Computed values

Formula  Space group  System  experiment  Functional  Remark  Result
Rb3Au3P2  R-3m  -  -  r2SCAN+rVV10  -  density 6.67 g/cm³; energy above competing phases -51 meV/atom; cohesive energy 3.18 eV/atom
LiCuTe$_{2}$  Pmm2  -  -  r2SCAN+rVV10  -  formation energy -0.34 eV per atom
BeGaF5  C2/c  -  -  r2SCAN+rVV10  without LO-TO splitting  highest zone-center phonon frequency 878 cm⁻¹
K$_{2}$BaCu$_{3}$As$_{3}$  R-3c  -  -  r2SCAN+rVV10  -  share of sunlight that a flat surface absorbs 58 %; plasmonic quality −ε1/ε2 at 633 nm 0.00; reflectance at 633 nm 33 %; transmittance of daylight through a film 10 nm thick 67 %; contrast of the reflectance between polarisations at 633 nm 13 points; ratio of the second-greatest to the greatest of the three principal plasma energies 1
NbTcO6  P1  -  -  HSE06  -  calculated band gap 2.33 eV
ZrBe$_{2}$As  P4/nmm  -  -  r²SCAN  -  volume 14.8 Å³ per atom
LiIn3Bi  P4mm  wavelength: 532, thickness: 10  -  r2SCAN+rVV10  -  yellowness b* 1; chroma C* 1; share of sunlight that a flat surface absorbs 11 %; transmittance of daylight through a film 10 nm thick 20 %; width of the hyperbolic range of photon energy 0.00 eV; contrast of the reflectance between polarisations at 532 nm 6 points
HT-lithium cobalt oxide  -  -  bulk modulus = 149 GPa (powder, high-pressure X-ray diffraction)  r2SCAN+U  -  bulk modulus 164 GPa
PbIn$_{2}$Se$_{4}$  R-3m  -  -  HSE06  -  calculated least direct gap 1.28 eV
TlF  P4/nmm  -  -  r2SCAN+rVV10  -  calculated least direct gap 3.29 eV
Ti4NiH5  Imm2  -  -  PBEsol  -  volume 8.7 Å³ per atom
ZnSiSbAs  Cc  -  -  a calculation of effective masses (r2SCAN on HSE06's structure, without spin-orbit coupling)  -  mean hole mass 0.27 mₑ; density-of-states mass of the electrons 0.48 mₑ; electron mass in the lightest direction 0.17 mₑ; electron mass in the heaviest direction 0.37 mₑ; electrons' distance to the next band at their edge 0.04 eV; density-of-states mass of the holes 0.30 mₑ
Li$_{8}$Ca$_{3}$MgF$_{16}$  Pmm2  -  -  r²SCAN  -  net magnetic moment 0.00 μB per atom
Ta3Sb  Pm-3n  -  superconducting temperature = 0.72 K (A15)  isotropic Eliashberg theory in PBEsol  -  superconducting temperature by isotropic Eliashberg theory 0.0 K
Pd$_{4}$PbSb$_{2}$As  Imm2  -  -  r2SCAN+rVV10  -  net magnetic moment 0.00 μB per atom
potassium trifluorostannate(II)  Pnma  -  -  r2SCAN+rVV10  -  density 3.99 g/cm³; energy above competing phases 18 meV/atom; cohesive energy 4.14 eV/atom
CaSnF$_{6}$  R-3  -  -  r2SCAN+rVV10  -  density 3.79 g/cm³; energy above competing phases -71 meV/atom; cohesive energy 4.73 eV/atom
RhNb$_{3}$Se$_{6}$  P6$_{3}$22  -  -  r²SCAN  -  volume 19.9 Å³ per atom
Sc$_{4}$Ni$_{3}$  I4/mmm  -  -  r²SCAN  -  spin polarisation of the current, negative for the minority spin 0.0 %; lowest plasma frequency of any direction 4.90 eV; highest plasma frequency of any direction 4.90 eV; resistivity times mean free path 9.8 10⁻¹⁶ Ω m²; resistivity times mean free path, along the best axis 9.3 10⁻¹⁶ Ω m²; resistivity times mean free path, along the worst axis 10.9 10⁻¹⁶ Ω m²
CaHo$_{3}$Ni$_{4}$B$_{16}$  I4mm  -  -  r²SCAN  -  phonon-limited resistivity at 300 K along the best direction in r2SCAN 35.52 μΩ cm; ratio of the highest to the lowest resistivity by direction in r2SCAN 1.12; phonon-limited resistivity at 77 K by Ziman's formula in r2SCAN 2.65 μΩ cm; rise of the phonon-limited resistivity with temperature at 300 K 0.499 % per K; Drude lifetime of the electrons at 300 K in r2SCAN 28.0 fs; plasma energy in r2SCAN 2.14 eV
PtS2  Pnnm  -  -  r²SCAN  -  net magnetic moment 0.00 μB per atom
YBi$_{2}$O$_{3}$Cl$_{3}$  P2$_{1}$/m  -  -  r²SCAN  -  electronic permittivity 4.83
Y2ThSbO4  P4/mmm  -  -  r2SCAN+rVV10  -  width of the clear window above the lowest plasmon 0.96 eV; width of the hyperbolic range of photon energy 1.65 eV; chroma C* 32; lightness L* 40; redness a* 30; yellowness b* -10
chromia  Ia-3  -  Cr2O3 (R-3c): ordered moment = 2.76 μB (for Cr, extrapolated to 0 K)  r2SCAN+U  -  largest atomic moment 2.49 μB; magnetisation 1.39 T; lead of parallel spins over the best other order 6 meV per magnetic atom
TiMoB4  P6/mmm  -  -  derived from VASP (r2SCAN) and from harmonic phonons (PBEsol)  -  harmonic heat capacity per volume at 298 K by PBEsol 3.01 MJ/(m³·K)
CuSiAsS  Pca2$_{1}$  -  -  r²SCAN  -  volume 19.0 Å³ per atom
LaIrB  I4$_{1}$md  -  -  PBE  -  density 10.39 g/cm³; energy above competing phases 187 meV/atom; cohesive energy 6.44 eV/atom; states at Fermi level 0.53 per eV per atom
TiH2Se3  P21  element: Se  -  r²SCAN  -  mean screening shift of Se 3d5/2 0.72 eV
ordered Hg$_{0.25}$Cd$_{0.75}$S  C2/m  -  -  r2SCAN+rVV10  -  net magnetic moment 0.00 μB per atom
Sb$_{2}$S$_{2}$BrCl  Pmn2$_{1}$  -  -  HSE06+D3  -  formation energy -0.55 eV per atom
Pb$_{3}$Se$_{2}$Br$_{2}$  R-3m  -  -  HSE06+D3  -  volume 30.3 Å³ per atom
PtInSn  F-43m  -  -  PBEsol  -  resistivity at 300 K of a square wire 8 nm wide 19.9 μΩ cm